Compound & Space group & System & Functional & Volume [Å³ per atom] & experiment \\
\hline
Ca2GeSi & Amm2 & - & PET-MAD-S 1.6 (machine-learned potential) & 24.3 & - \\
Mg2PtAg & P4/mmm, tetragonal & - & SevenNet-l3i5 (machine-learned potential) & 17.1 & - \\
Ta2Cu3IrAl2 & P4mm & - & GGA-PBEsol & 13.9 & - \\
ScCd3AlO6 & R3m, rhombohedral & at 16 GPa & r2SCANh & 12.1 & - \\
B19 VPt & Pmma & - & MACE-MPA-0 (machine-learned potential) & 14.3 & VPt (P4/mmm): volume = 14.08 Å³/atom (diffraction) \\
SrGa3Al4 & P4/mmm & - & HSE12 & 20.4 & - \\
Ta4Mo & R-3m, rhombohedral & - & PET-OMAD-S (machine-learned potential) & 17.1 & - \\
V3Cu2 & I4/mmm & at 3 GPa & r2SCAN+D3(BJ) & 12.1 & - \\
PtPb2 & Fm-3m, cubic & - & LDA+SOC & 24.3 & - \\
trilithium nitride & Pm-3m, cubic & -1% uniaxial strain along [001] & WC & 14.6 & unstrained Li3N (P6/mmm): volume = 11.36 Å³/atom (diffraction) \\
MgCdZn2Se4 & P-42m & - & mBEEF & 25.5 & - \\
Sr2IrZn & Amm2, orthorhombic & - & vdW-DF2 & 29.7 & - \\
CsBrF2 & C2/m, monoclinic & - & r²SCAN & 31.1 & - \\
AgIn2AsTe2 & I-4m2, tetragonal & - & r2SCAN+SOC & 32.1 & - \\
1T-hafnium(IV) selenide & - & - & rVV10 & 25.8 & - \\
cesium hexafluorobromate(V) & R-3m, rhombohedral & - & r2SCAN+D4 & 18.4 & CsBrF6 (R-3): volume = 17.48 Å³/atom (diffraction) \\
HfSn2S3Se3 & R3, rhombohedral & - & r2SCAN+D3(BJ) & 24.8 & - \\
c-boron monophosphide & - & -3.6% biaxial strain in the (111) plane & GFN1-xTB (tight binding) & 11.3 & unstrained BP (F-43m): volume = 11.77 Å³/atom (diffraction) \\
RbLiPtF6 & P312, trigonal & - & r2SCAN+SOC & 16.5 & - \\
Sn3MoS6Se2 & P3m1, trigonal & - & rVV10 & 23.3 & - \\
Hf2PdAg & P4/mmm & - & HSE06 & 19.0 & - \\
Na3Ir3Se5S & Cm, monoclinic & - & r2SCAN+SOC & 20.1 & - \\
Hf2Ti2Ru & R-3m, rhombohedral & - & HISS & 18.0 & - \\
iridium(VI) oxide & R-3c, rhombohedral & - & GGA-PBEsol & 10.6 & - \\
AlB2-type TaB2 & P6/mmm & -1% uniaxial strain along [11-20] & rMS-RPBEl & 9.1 & unstrained TaB2 (P6/mmm): volume = 8.90 Å³/atom (diffraction) \\
MgAg2TiS4 & I-42m & - & GGA-PBEsol & 22.0 & - \\
CdZn5S4Te2 & P3m1 & - & HSE06 & 23.8 & - \\
WSn & P6/mmm, hexagonal & - & TPSS & 21.1 & - \\
Au3InSb2 & I4/mmm, tetragonal & - & SG4 & 22.4 & - \\
CrB-type YCo & - & - & HSE06 & 22.0 & - \\
Sr2P2O2S3 & C2/m, monoclinic & - & MACE-MPA-0+D3(BJ) (machine-learned potential) & 19.2 & - \\
Cu6ZnGe & P-6m2 & - & r2SCAN+SOC & 12.1 & - \\